First-principles data

Task: estimate the DFT (r2SCAN) result for hexagonal MnH3AsO6 (P6_3).
Answer: density 3.89 g/cm³, E_hull (compound itself excluded from the hull) 25 meV per atom and cohesive energy (E_coh) 4.09 eV atom⁻¹

Task: estimate the an independent-particle absorption spectrum (r2SCAN+rVV10, shifted to HSE06's gap) result for orthorhombic NbBa3Sb3O (Pnma).
Answer: maximum theoretical power conversion efficiency (PCE) of a solar absorber layer 100 nm thick 24.5 %, optical anisotropy Δn (589 nm) 0.188, RI at 589 nm 2.87 and calculated absorption onset relative to the band gap 0.16 eV

Task: estimate the r2SCAN+rVV10 result for Ruddlesden–Popper antiperovskite Li7O2Br3.
Answer: formation energy from the elements -1.85 eV atom⁻¹

Task: estimate the DFT (r2SCAN) result for Ruddlesden–Popper Sn2Ba3O7 (remark: without LO-TO splitting).
Answer: highest-frequency Γ mode without LO–TO splitting 658 1/cm

Q: What does DFT (r2SCAN) give for orthorhombic Al3GaSc (Cmmm)?
A: The calculated bandgap energy is 0.00 eV.

Q: What does DFT (r2SCAN) give for rhombohedral Cs3Ge3SbCl12 (R3m)?
A: The ε_inf is 3.88.

Task: estimate the r2SCAN+D4 result for Sb2O2(SO4) (C2/c).
Answer: magnetization M 0.00 Bohr magnetons per atom

Task: estimate the r2SCAN+rVV10 result for LiHgBS3 (Cc).
Answer: formation energy from the elements -0.66 eV atom⁻¹

Q: What does RPBE against the same structure give for RhO(OH) (R3m) (compare: structure)?
A: The ΔE (RPBE) relative to the lower-lying structure in the trial report is 8 meV per atom.

Task: estimate the DFT (r2SCAN) result for tetragonal Al2Hf3 (P4/mbm).
Answer: magnetization M 0.00 Bohr magnetons per atom

Task: estimate the a calculation of effective masses (r2SCAN on HSE06's structure, without spin-orbit coupling) result for orthorhombic ZnSrO2 (Pnma).
Answer: average hole effective mass 2.32 m₀, electron effective mass for density of states calculations 0.34 m₀, minimum directional electron effective mass 0.31 m₀, maximum directional electron effective mass 0.39 m₀, vertical energy gap from the conduction band edge to the next band up 1.70 eV and density of states effective mass of holes mdh 7.33 m₀

Task: estimate the r2SCAN+rVV10 result for tetragonal AlCsSiSe4 (I-4).
Answer: formation energy from the elements -1.05 eV atom⁻¹

Q: What does hybrid DFT (HSE06) give for M'-TaYO4 (P2/c)?
A: The calculated minimum direct band gap is 6.15 eV, the density is 7.54 g/cm³ and the E_hull (compound itself excluded from the hull) is -61 meV per atom.
When TaYO4 (C2/c) is measured, the optical gap is 5.0 eV (single crystal, absorption edge from Tauc plots of polarized transmittance). When TaYO4 (M' monoclinic, P2/c) is measured, the density is 7.55 g/cm³ (lightly doped phosphor).

Task: estimate the r2SCAN+rVV10 result for triclinic W3LiSe9 (P1).
Answer: magnetization M 0.00 Bohr magnetons per atom

Task: estimate the DFT (r2SCAN) result for anti-Ruddlesden-Popper Sr4P2O (I4/mmm).
Answer: average volume per atom 26.4 A^3/atom

Task: estimate the PBEsol with the coupling to phonons result for tetragonal Sn2In5Ca (I4/mmm).
Answer: linear specific heat coefficient 20.77 mJ/(mol K²)

Task: estimate the r2SCAN with independent particles and HSE06's gap, where absorption reaches 1 per μm result for cubic MoMgBa2O6 (Fm-3m) (remark: by direct transitions alone, 0.32 eV above the indirect gap).
Answer: photon energy at α = 1 × 10⁴ cm⁻¹ 3.78 eV

Task: estimate the DFT (PBEsol) result for cubic SnRhMg2 (F-43m).
Answer: density 6.48 g/cm³ and DOS at EF 0.36 per eV per atom

Task: estimate the r2SCAN+rVV10 result for orthorhombic NbLi3O4 (Pmn2_1).
Answer: average volume per atom 11.0 A^3/atom
Experiment gives NbLi3O4 (C2/m) a volume of 9.48 Å³/atom (300 K, diffraction).

Task: estimate the r2SCAN+rVV10 result for tetragonal LiRbO (P4/nmm).
Answer: average volume per atom 14.9 A^3/atom
As measured, LiRbO (Pnma) has a volume of 17.11 Å³/atom (diffraction).

Task: estimate the r2SCAN+rVV10, for the best-conducting or the mean polarisation result for orthorhombic PtK2RbGe4 (Pmmn) (wavelength: 633, thickness: 10) (remark: above a zero of ε1 at 1.08 eV that is too damped to count).
Answer: lowest plasmon resonance energy (max-conductivity or avg. polarization) 4.23 eV

Task: estimate the DFT (r2SCAN) result for orthorhombic AuPtTh (Cmcm).
Answer: magnetization M 0.00 Bohr magnetons per atom

Q: What does DFT (r2SCAN) give for orthorhombic In2LaBa (Pmma)?
A: The formation energy from the elements is -0.60 eV atom⁻¹.

Task: estimate the DFT (r2SCAN) result for tetragonal AuCsF4 (I-4m2).
Answer: calculated bandgap energy 3.28 eV

Q: What does a calculation of effective masses (r2SCAN on HSE06's structure, without spin-orbit coupling) give for monoclinic ZnCdGe2O6 (C2/c)?
A: The average hole effective mass is 4.28 m₀, the electron effective mass for density of states calculations is 0.29 m₀, the minimum directional electron effective mass is 0.27 m₀, the maximum directional electron effective mass is 0.31 m₀, the vertical energy gap from the conduction band edge to the next band up is 3.33 eV and the density of states effective mass of holes mdh is 7.13 m₀.

Task: estimate the optB86b-vdW result for tetragonal ZrSiTe (P4/nmm).
Answer: magnetization M 0.00 Bohr magnetons per atom

Task: estimate the DFT (r2SCAN) result for ZrOsSi (Pnma).
Answer: LSPR quality factor −ε′/ε″ (λ = 450 nm) 0.00, reflectance R at λ = 450 nm 47 % and absolute reflectance anisotropy between polarizations at 450 nm 5 points

Task: estimate the DFT (r2SCAN) result for cubic Bi3Ba (Pm-3m).
Answer: magnetization M 0.00 Bohr magnetons per atom

Q: What does DFT (r2SCAN) give for trigonal Al4Ga2O9 (P-3c1)?
A: The calculated bandgap energy is 5.52 eV.

Q: What does DFT (r2SCAN) give for rhombohedral BaCO3 (R32)?
A: The calculated bandgap energy is 4.78 eV.

Task: estimate the BEEF-vdW result for cubic AlRe2Ti (Fm-3m).
Answer: magnetization M 0.00 Bohr magnetons per atom

Task: estimate the DFT (r2SCAN) result for half-Heusler MgLiSb (F-43m).
Answer: magnetization M 0.00 Bohr magnetons per atom